First-principles data

Formula & Symmetry & Theory & Remark & Result & measured \\
\hline
C₆H₁₈N₂O₆P₂ & P2₁/c & r2SCAN+rVV10 & - & mean atomic volume 8.1 Å³ per atom & volume = 8.35 Å³/atom (110 K, diffraction) \\
NiAu₂Zn₃ & P4/mmm & DFT (r2SCAN) & metallic, and in good metals electrons carry most of the heat & electron thermal conductivity k_e at 300 K (WF law) 81 W m-1 K-1; ratio of bulk to shear moduli (K/G) 5.12; longitudinal wave speed c_L 3.81 km s⁻¹; shear-wave speed c_s 1.50 km s⁻¹; average elastic wave velocity v_m 1.70 km s⁻¹; Θ_D 209 K; minimum lattice thermal conductivity κ_min 0.64 W m-1 K-1 & - \\